Fe$_2$PdNi$_5$ [Pbam], -0.5% biaxial strain in the (001) plane; EAM (force field); V/N 11.6 Å3/atom
BaZrO$_3$ (BZO) [R$\bar{3}$]; DFT (PBEsol); elastic stiffness coefficient c$_{44}$ 37.24 GPa; ν$_H$ 0.327; longitudinal wave speed c$_L$ in a polycrystal 5.325 km s⁻¹; polycrystalline shear wave velocity 2.702 km s⁻¹; elastic Debye temperature θ$_D$ 357.0 K; vs experimental value: BaZrO3 (Pm-3m): Poisson's ratio = 0.237 (polycrystal, 96% dense, 298 K), Debye temperature = 544 K (from elastic constants, ultrasonic pulse echo)
ZrTiSnS$_6$ [R$\bar{3}$], R-3 order with 0% unlike pairs; Hartree-Fock (remark: doubtful: it includes the strain energy of another functional's geometry); relative energy vs. R3 ordering -14.39 meV/atom
RbAg2AuSe2 [C2/m]; HSE06 hybrid DFT; V/N 33.0 Å3/atom
Zr8Fe3Pt [C222]; LAK (remark: doubtful: it includes the strain energy of another functional's geometry); formation enthalpy -0.01 eV/atom
Sn$_6$Ge$_5$Si [P3m1]; GFN1-xTB (tight binding); V/N 28.4 Å3/atom
Ba2MnIn2O6 [R-3m]; SevenNet-l3i5 (machine-learned potential) (remark: without LO-TO splitting); highest Γ-point phonon frequency 633 cm-1
Mg$_3$RuPd$_2$Sn$_3$ [P$\bar{6}$2m]; TM (remark: doubtful); density of states within about 0.2 eV of the Fermi energy 0.491 states/eV per atom
Zr$_2$BiN [P6$_3$/mmc]; r2SCAN meta-GGA; density of states within about 0.2 eV of the Fermi energy 0.436 states/eV per atom
HfZrSe2Te2 [P-3m1]; HSE06+D3(BJ); calculated bandgap energy 0.00 eV
NbNi$_4$Co [F$\bar{4}$3m]; rev-vdW-DF2; density of states within about 0.2 eV of the Fermi energy 0.855 states/eV per atom; spin polarization near the Fermi level -38.48 %; maximum spin magnetic moment on a single atom 1.338 μB
BaVAsO$_6$ [P312]; MGGAC; average electron effective mass 1.17 m_0
Ti$_3$MoIr$_4$ [R$\bar{3}$m], on the lattice of Ti3MoCo4; r2SCAN meta-GGA; ⟨d$_{NN}$⟩ 2.470 Å; Ir-site bond distance averaged over the first neighbor shell 2.685 Å
Co$_2$PtNi$_2$Al$_5$ [Amm2]; PET-OMat-S (machine-learned potential); compression modulus 165 GPa
Rb2GeBr3Cl2I [Cm], Cm order with 60% unlike pairs; optB88-vdW; median of the optical transition energies 6.420 eV
SrBiFeNbO$_6$ [R3], -0.75% biaxial strain in the (0001) plane; DFT (PBEsol); V/N 12.7 Å3/atom